DFT results

Formula  Space group  System  Functional  Remark  Result  experiment
NiIrSi$_{4}$  P4/mmm, No. 123  -  PBEsol  -  cell volume per atom 14.1 A^3/atom  -
B1 ScN  -  +4.5% axial strain in the [111] direction  HSEsol  -  cell volume per atom 11.5 A^3/atom  unstrained ScN (Fm-3m): volume = 11.46 Å³/atom (diffraction)
Sr3Ca3GeO8  C2/m  -  SevenNet-0+D3(BJ) (machine-learned potential)  -  transverse acoustic velocity v$_{T}$ in polycrystalline form 3.654 km s⁻¹; Debye temperature Θ$_{D}$ from the average sound velocity 486.4 K  -
CuAgTi  I4mm, No. 107  -  WC  -  cell volume per atom 14.7 A^3/atom  -
BaSrAg₂Se₃  Cm, monoclinic  -  SevenNet-0 (machine-learned potential)  -  cell volume per atom 27.9 A^3/atom  -
HfCa$_{6}$Se$_{7}$S  I4mm, No. 107  -  DD-RSH-CAM  -  calculated E$_{g}$ 3.38 eV  -
Nb2W  I4/mmm  -  PBEsol  -  cell volume per atom 16.8 A^3/atom  -
Fe$_{2}$Pt$_{5}$Ni  I4/mmm, No. 139  -1.2% isotropic strain within the (001) plane  r2SCAN  -  (001) out-of-plane strain 1.397 %  -
RuLa$_{2}$LiO$_{6}$  C2/m, No. 12  -  HSEsol  not the ground state; doubtful  conduction-band effective mass 1.09 m_e  -
trigonal Mg$_{3}$Sb$_{2}$  -  -  PBEsol  -  lattice parameter a 4.549 Å; unit cell dimension c 7.175 Å; ρ 4.087 g/cm^3; average nearest-neighbour interatomic distance 2.871 Å  a = 4.57, c = 7.23 Å (La2O3 type (D5_2)), density = 4.088 g/cm³ (α)
ZrMo3N2  Amm2  -  r2SCAN+D3(BJ)  -  density of states N(E) averaged over approximately E$_{F}$ ± 0.2 eV 0.580 states/eV per atom  -
BiSbOS2  P4/nmm  -  LDA  -  ΔH$_{f}$ -0.83 eV atom⁻¹  -
CrTiZr$_{2}$Hf$_{2}$N$_{6}$  C2, No. 5  -  rev-vdW-DF2  not the ground state; doubtful: it includes the strain energy of another functional's geometry  ΔH$_{f}$ -1.67 eV atom⁻¹  -
RuLuNaH$_{6}$  F$\bar{4}$3m, No. 216  -  mBEEF  -  calculated smallest direct gap 3.360 eV  -
Mg$_{8}$SeTe$_{7}$  P3m1, No. 156  -  TASK  -  calculated E$_{g}$ 4.27 eV  -
WMoPtNi  Pmmm  -  r2SCAN  -  density of states N(E) averaged over approximately E$_{F}$ ± 0.2 eV 0.831 states/eV per atom; avg. Fermi velocity v$_{F}$ 3.424 10⁵ m/s; free-carrier plasma energy averaged over all directions 5.480 eV; ρ$_{0λ}$ averaged over transport directions 8.699 10⁻¹⁶ Ω m²  -
SrCa4CdSe6  C2/m  -2.4% biaxial strain in the (010) plane  PBEsol  -  strain energy per atom 9.685 meV atom⁻¹; mean in-plane stress σ$_{∥}$ (positive = tensile) -2.607 GPa  -
Al$_{3}$Ga$_{2}$P$_{4}$As  Imm2, No. 44  -  HSE06  without LO-TO splitting  ω$_{max}$(Γ) 471 cm⁻¹  -
MgZn4SeTe4  R3m  -  r2SCANh  -  calculated E$_{g}$ 1.83 eV  -
AsTe$_{2}$  C2/m, No. 12  -  PET-OMAD-S+D3(BJ) (machine-learned potential)  -  softest optical mode frequency at q = 0 (negative if unstable) 19.24 cm⁻¹  -
Au$_{2}$B  Pnnm, No. 58  -  PBEsol  -  cell volume per atom 15.1 A^3/atom  -
CuNb2Sb3  P-4m2  -  LDA  -  cell volume per atom 18.9 A^3/atom  -
γ''-NbNi3  I4/mmm  -  PET-OMat-S (machine-learned potential)  -  softest optical mode frequency at q = 0 (negative if unstable) 171.9 cm⁻¹  -
Sn$_{5}$PbSe$_{6}$  C2/m, No. 12  -  r2SCAN+rVV10  -  ΔH$_{f}$ -0.48 eV atom⁻¹  -
Ta2WMo  P4mm  -  r2SCAN  -  room-temperature resistivity 6.0 uOhm cm  -
Fe2CoIr6  P-31m  +3% biaxial strain in the (0001) plane  PBEsol  -  lattice parameter a 4.764 Å; unit cell dimension c 6.285 Å; ρ 17.80 g/cm^3; average nearest-neighbour interatomic distance 2.569 Å; shortest bond length from Ir to its first coordination sphere 2.569 Å; maximum first-shell Ir–neighbour separation r$_{max}$ 2.752 Å  -
Bi$_{2}$BaSe$_{4}$  R$\bar{3}$m, No. 166  -  r2SCAN+rVV10  -  softest optical mode frequency at q = 0 (negative if unstable) 26.46 cm⁻¹  -
LaBa$_{3}$O$_{4}$  I4/mmm, No. 139  -  MACE-MPA-0 (machine-learned potential)  -  cell volume per atom 21.1 A^3/atom  -
Sr2CrNbO6  C2/m  -  r2SCAN  not the ground state  cell volume per atom 12.2 A^3/atom  -
L12 Al$_{3}$Ti  -  -  r2SCAN  -  cell volume per atom 15.5 A^3/atom  -
W$_{2}$TaTi  Pmmm, No. 47  -  r2SCAN+SOC  -  ΔH$_{f}$ 0.00 eV atom⁻¹  -
B8 AlAs  -  -  HSE06  without LO-TO splitting  ω$_{max}$(Γ) 414 cm⁻¹  AlAs (zinc blende, F-43m): highest zone-centre phonon = 363 cm⁻¹ (Raman)